Computed values

PBEsol gives TiTaN2 in P4/mmm, tetragonal (+1% (001) biaxial strain) a density of electronic states g(E) within roughly 0.2 eV on either side of the Fermi level of 0.452 states/eV per atom and a mean in-plane normal stress in the tension-positive convention of 7.305 GPa.
PBEsol gives Sr2TiTaO6 in P4/mmm, tetragonal (+1.5% (001) biaxial strain) a density of electronic states g(E) within roughly 0.2 eV on either side of the Fermi level of 0.210 states/eV per atom, an E_strain of 6.787 meV/atom and a mean in-plane normal stress in the tension-positive convention of 5.952 GPa.
PBEsol gives Hf2VRh in P4/mmm, tetragonal a density of electronic states g(E) within roughly 0.2 eV on either side of the Fermi level of 1.050 states/eV per atom and a Fermi velocity averaged over the Fermi surface of 3.218 10⁵ m/s.
PBEsol predicts that Ru2CoNiAl4 in R-3m has a density of electronic states g(E) within roughly 0.2 eV on either side of the Fermi level of 0.209 states/eV per atom.
PBEsol predicts that BaMn2As2 in I4/mmm (at 20 GPa) has a density of electronic states g(E) within roughly 0.2 eV on either side of the Fermi level of 0.633 states/eV per atom, a spin polarization near the Fermi level of -6.67 % and a largest on-site spin moment of 1.589 Bohr magnetons. In experiments on BaMn2As2 (tetragonal ThCr2Si2-type, I4/mmm) at ambient pressure, the ordered moment is 3.88 μB (for Mn, 10 K, neutron powder diffraction).
PBE predicts that In2BPSb2 in P3m1, trigonal has a density of electronic states g(E) within roughly 0.2 eV on either side of the Fermi level of 0.145 states/eV per atom, a modulus of rigidity (Hill average) of 24.41 GPa, a polycrystalline Young's modulus (Hill) of 63.51 GPa, a C11 of 78.28 GPa, a C12 of 36.89 GPa and a C13 of 34.73 GPa.
PBE gives Mn2ZnAl in P4/mmm, tetragonal (-1.6% [001] uniaxial strain) a density of electronic states g(E) within roughly 0.2 eV on either side of the Fermi level of 0.686 states/eV per atom, a Fermi velocity averaged over the Fermi surface of 3.613 10⁵ m/s, a spin polarization near the Fermi level of -49.21 % and a largest on-site spin moment of 2.537 Bohr magnetons.
LDA gives YGaN2 in P4/mmm, tetragonal (remark: doubtful) a density of electronic states g(E) within roughly 0.2 eV on either side of the Fermi level of 0.148 states/eV per atom.
LDA predicts that IrCu2Al in R3m, rhombohedral (pressure: 7.5 GPa) has a density of electronic states g(E) within roughly 0.2 eV on either side of the Fermi level of 0.430 states/eV per atom.
PBE gives W4Ag in Fmmm, orthorhombic (-1.2% (001) biaxial strain) a density of electronic states g(E) within roughly 0.2 eV on either side of the Fermi level of 0.537 states/eV per atom, an E_strain of 7.849 meV/atom and a mean in-plane normal stress in the tension-positive convention of -6.362 GPa.
PBEsol gives merenskyite (PdTe2) (+2% [1-100] uniaxial strain) a density of electronic states g(E) within roughly 0.2 eV on either side of the Fermi level of 0.489 states/eV per atom, an E_strain of 1.963 meV/atom and a uniaxial stress (tension positive) of 1.441 GPa.
r²SCAN gives TiNbRu4Al2 in P4/mmm, tetragonal ((001)-plane biaxial strain: +2%, cell clamped out of plane) a density of electronic states g(E) within roughly 0.2 eV on either side of the Fermi level of 0.632 states/eV per atom, an E_strain of 17.85 meV/atom and a mean in-plane normal stress in the tension-positive convention of 9.982 GPa.
vdW-DF-cx gives AgCu2 in P-3m1, trigonal a density of electronic states g(E) within roughly 0.2 eV on either side of the Fermi level of 0.280 states/eV per atom and a Fermi velocity averaged over the Fermi surface of 11.61 10⁵ m/s.
rSCAN predicts that Nb5C2Ge2Sn in R3m, rhombohedral has a density of electronic states g(E) within roughly 0.2 eV on either side of the Fermi level of 0.727 states/eV per atom.
LDA (VWN) gives NbWS2Se2 in P-6m2, hexagonal ((0001)-plane biaxial strain: +2%, cell clamped out of plane) a density of electronic states g(E) within roughly 0.2 eV on either side of the Fermi level of 0.510 states/eV per atom.
rev-vdW-DF2 gives CoBi2Te4 in R-3m, rhombohedral a density of electronic states g(E) within roughly 0.2 eV on either side of the Fermi level of 0.475 states/eV per atom, a spin polarization near the Fermi level of 44.59 % and a largest on-site spin moment of 0.789 Bohr magnetons.